Simulation summary

BaNCTeCl (P2$_{1}$/m, #11), -2.4% (100) biaxial strain by DFT-PBE -> a-axis lattice constant 6.151 Å, unit-cell parameter b 4.545 Å, c 10.01 Å, density ρ 3.925 g cm⁻³, average nearest-neighbour interatomic distance 2.071 Å, shortest C nearest-neighbour distance 1.183 Å
bismuth fluoride (Pnma, #62) by DFT-PBEsol -> a-axis lattice constant 6.759 Å, unit-cell parameter b 7.172 Å, c 4.390 Å, density ρ 8.302 g cm⁻³, average nearest-neighbour interatomic distance 2.376 Å; vs experimental value: a = 6.56, b = 7.017, c = 4.845 Å (powder XRD, on the paper's own axes); BiF3 (cubic, Fm-3m): density = 8.3 g/cm³ (298 K)
CoNiAl (Cm, #8) by DFT-PBE -> a-axis lattice constant 12.36 Å, unit-cell parameter b 2.784 Å, c 4.071 Å, density ρ 6.874 g cm⁻³, average nearest-neighbour interatomic distance 2.426 Å, conventional-cell β 93.69 deg
Ge$_{2}$BiSbTe$_{5}$ (R3m, #160) by rev-vdW-DF2 -> a-axis lattice constant 4.262 Å, c 53.65 Å, density ρ 6.575 g cm⁻³, average nearest-neighbour interatomic distance 2.974 Å, shortest Ge nearest-neighbour distance 2.840 Å, longest Ge bond length in the first coordination shell 2.848 Å